First-principles data

DFT-PBEsol run on AlB2-type NbB2 (P6/mmm, No. 191) finished: volume = 9.1 Å3/atom
PBE+U run on Sn3Eu3Sr11As12 (R3, No. 146) finished: volume = 30.1 Å3/atom
optB88-vdW run on PbAlCu6 (Pmm2, No. 25) finished: volume = 14.2 Å3/atom
LAK run on CsCl-type CuY finished: volume = 22.0 Å3/atom
DFT-PBEsol run on ordered ZnSe0.5Te0.5 (P3m1, No. 156) finished: volume = 25.2 Å3/atom
PET-OMat-S (machine-learned potential) run on Pb2SnNbO6 (P4/mmm), at 9 GPa finished: volume = 13.4 Å3/atom
DFT-PBEsol run on ordered Zr0.125Hf0.875Si (Pmmm, No. 47), at 16 gigapascals finished: volume = 15.3 Å3/atom
DFT-r2SCAN run on TiNbHfO6 (Imm2, No. 44) finished: volume = 10.1 Å3/atom
EAM (force field) run on bcc Fe finished: volume = 11.8 Å3/atom [measured: volume = 11.64 Å³/atom (10 K, diffraction)]
revPBE+D3(BJ) run on CuPt-ordered InAs0.5Sb0.5 (R3m, No. 160) finished: volume = 31.4 Å3/atom
MACE-MPA-0 (machine-learned potential) run on B31 NiSi, -3% equibiaxial strain in (010) finished: volume = 12.0 Å3/atom [measured: unstrained NiSi (Pnma): volume = 12.15 Å³/atom (diffraction)]
DFT-PBE run on YMn2Ge2C (P4/mmm) finished: volume = 14.0 Å3/atom